First-principles data

Calculations on cubic Laves phase CeAl2 with DFT (PBE) yield a formation energy from the elements of -0.5 eV per atom. In the lab, it shows a formation enthalpy of -175.73 kJ/mol (298 K).
Calculations on rock-salt YbS [Fm-3m] with r2SCAN meta-GGA (remark: without LO-TO splitting) yield a maximum zone-center phonon frequency (no LO-TO splitting) of 226 cm⁻¹. Experiment gives it a zone-centre TO phonon of 195 cm⁻¹ (300 K).
With vdW-DF-cx, we obtain for Fe2(SeO3)3 [P6_3/m] an a of 7.852 Å and a unit-cell parameter c of 7.349 Å. When it is measured, a = 7.872, c = 7.326 Å (293 K, diffraction).
Calculations on β-KBiSe2 with DFT-LDA yield an a of 4.196 Å and a unit-cell parameter c of 22.501 Å. When it is measured, a = 4.264, c = 23.029 Å (298 K, synchrotron powder diffraction).